First-principles data

PtSi(201) (space group No. 62), outer planes as cut: Pt/Si/Pt/Si at depths of 0.0/0.1/0.3/0.6 Å, axes: 5.7 × 3.6 × 6.0 Å; rev-vdW-DF2 (remark: not checked against measurements); work function 5.26 eV [experiment: PtSi (Pnma): work function 5.4 eV (300 K)]
RuAl (space group No. 221), (4 4 -1) surface, unreconstructed, vicinal to (110), lowest-energy edge termination in PBEsol at midway chemical potentials, whose least coordinated atom is Al with 7 neighbours, with 0.5 more Al atoms per period than the crystal and its terraces would have; r2SCAN+rVV10 on rescaled PBEsol geometries (remark: not checked against measurements); work function 4.77 eV
Cu(100) with Mg in a quarter of its top layer; r2SCAN+rVV10 (remark: the added element's arrangement is assumed); work function 4.05 eV
clean Si-Co-Si trilayer-terminated CoSi₂(111); PBEsol on r2SCAN+rVV10 geometries; work function 5.20 eV
ZrSi₂(111) (space group No. 63), outer planes as cut: Si2/Si/Zr/Zr at depths of 0.0/0.8/0.9/1.7 Å, axes: 3.7 × 14.8 × 3.7 Å; optB88-vdW//rev-vdW-DF2 (remark: not checked against measurements); work function 4.65 eV [experiment: ZrSi2 (Cmcm): work function 3.95 eV]
Ni₂Al₃(101̄1) (space group No. 164), outer planes as cut: Ni/Ni/Al/Al2 at depths of 0.0/0.1/1.4/1.5 Å, axes: 4.0 × 4.0 × 4.9 Å; RPBE//rev-vdW-DF2 (remark: not checked against measurements); work function 4.20 eV
bare Al(111); PBEsol on r2SCAN+rVV10 geometries; work function 4.10 eV
TiSi₂(113) (space group No. 70), outer planes as cut: Si/Ti/Ti/Si at depths of 0.0/0.2/0.8/1.0 Å, axes: 4.8 × 8.3 × 8.5 Å; optB88-vdW//rev-vdW-DF2 (remark: not checked against measurements; the surface reconstructs far from this termination); work function 4.30 eV [experiment: TiSi2 (Fddd): work function 3.95 eV]
TaSi₂(101̄0) (space group No. 181), outer planes as cut: Si2/Ta/Si2/Si at depths of 0.0/0.7/1.3/2.0 Å; r2SCAN+rVV10//rev-vdW-DF2 (remark: not checked against measurements); work function 4.75 eV [experiment: TaSi2 (P6222): work function 4.71 eV (298 K)]
W (space group Im-3m), (310) surface, unreconstructed, vicinal to (110); LDA on rescaled PBEsol geometries (remark: not checked against measurements); work function 4.37 eV [experiment: work function 4.6 eV ((310) face, bias-dependent single-photon photoemission onset)]
CuAl₂(111) (space group No. 140), outer planes as cut: Al2/Al/Cu2/Al at depths of 0.0/0.6/0.8/1.0 Å, axes: 6.0 × 6.0 × 4.9 Å; r2SCAN+rVV10//rev-vdW-DF2 (remark: not checked against measurements); work function 4.35 eV
Ru(0001) covered by one pseudomorphic Re monolayer; r2SCAN+rVV10 (remark: the added element's arrangement is assumed); work function 5.50 eV
NiSi₂(113), fluorite structure, unreconstructed, terrace ending in a whole Si-Ni-Si layer, vicinal to (111), lowest-energy edge termination in PBEsol at midway chemical potentials, whose least coordinated atom is Si with 5 neighbours, stoichiometric; r2SCAN+rVV10 on rescaled PBEsol geometries (remark: not checked against measurements); work function 5.06 eV
rhodium (111) surface with a quarter of its top-layer atoms replaced by magnesium; DFT-PBEsol (remark: the added element's arrangement is assumed); work function 4.73 eV
ScSi (space group Cmcm), (110) surface, outer planes as cut: Sc/Si/Si/Sc at depths of 0.0/1.0/1.6/2.7 Å, axes: 4.0 × 9.9 × 3.7 Å; r2SCAN+rVV10//rev-vdW-DF2 (remark: not checked against measurements); work function 2.51 eV
NbAl3 (space group I4/mmm), (103) surface, outer planes as cut: Al/Al/Nb/Al at depths of 0.0/0.6/1.2/1.7 Å, axes: 3.8 × 3.8 × 8.6 Å; rev-vdW-DF2 (remark: not checked against measurements); work function 4.51 eV
Al3Ti (space group I4/mmm), (103) surface, outer planes as cut: Al/Al/Ti/Al at depths of 0.0/0.6/1.1/1.7 Å, axes: 3.8 × 3.8 × 8.6 Å; RPBE//rev-vdW-DF2 (remark: not checked against measurements); work function 4.22 eV
molybdenum (110) surface with a quarter of its top-layer atoms replaced by gallium; DFT-PBEsol (remark: the added element's arrangement is assumed); work function 4.58 eV
Rh₂Si(001) (space group No. 62), outer planes as cut: Rh/Si/Rh/Rh at depths of 0.0/0.7/0.9/2.0 Å, axes: 5.5 × 3.9 × 7.4 Å; r2SCAN+rVV10//rev-vdW-DF2 (remark: not checked against measurements); work function 4.71 eV
Al₃Sc(111) (space group No. 221); RPBE//rev-vdW-DF2 (remark: not checked against measurements); work function 4.21 eV
IrSi(011) (space group No. 62), outer planes as cut: Ir2/Si2/Si2/Ir2 at depths of 0.0/0.8/1.9/2.7 Å, axes: 5.6 × 3.3 × 6.3 Å; optB88-vdW//rev-vdW-DF2 (remark: not checked against measurements); work function 4.96 eV [experiment: IrSi (Pnma): work function 5.08 eV (photoemission in UHV)]
clean (0001) surface of cobalt; RPBE on r2SCAN+rVV10 geometries; work function 4.78 eV
Al₃Ta(211) (space group No. 139), outer planes as cut: Al/Al/Ta/Al at depths of 0.0/0.4/0.8/1.3 Å, axes: 3.8 × 3.8 × 8.6 Å; rev-vdW-DF2 (remark: not checked against measurements); work function 4.62 eV [experiment: Al3Ta (phase not stated): work function 3 eV (1500 K, approximate)]
C (space group Fd-3m), (100) surface, 19.6 Å slab, relaxed in the 1×1 cell, cut between atomic planes 0.89 Å apart; DFT (r2SCAN); work function 6.83 eV [experiment: work function 5.3 eV (diamond, single crystal, (100) face, clean hydrogen-free (2x1) surface)]